Measurements on Zn2SrP2 (P-3m1) find a band gap of 1.7 eV (powder, diffuse reflectance). Calculations on Zn₂SrP₂ (space group P3̄m1) with HSE06@PBE yield a theoretical bandgap energy of 1.51 eV. With hybrid DFT (HSE06), we obtain for AlBNP (space group P3m1) (-0.5% uniaxial strain along [1-100]) a theoretical bandgap energy of 1.97 eV.